Simulation summary

crystal, symmetry, system, measured, theory, result
SnGeSSe, P21/m, +1% biaxial strain in the (001) plane, -, rev-vdW-DF2, volume 24.6 Å³ per atom
NO2, P-1, at 1.5 GPa, "NO2 (P21/c) at ambient pressure: volume = 13.54 Å³/atom (228 K, diffraction)", HSE06+D3, volume 12.1 Å³ per atom
C15 PuNi2, Fd-3m, -, -, LDA, lowest optical phonon at the zone centre (negative if imaginary) 91.32 cm⁻¹
KCrOsO6, "P312, no. 149", -, -, HSE06, largest spin moment on one atom 2.628 μB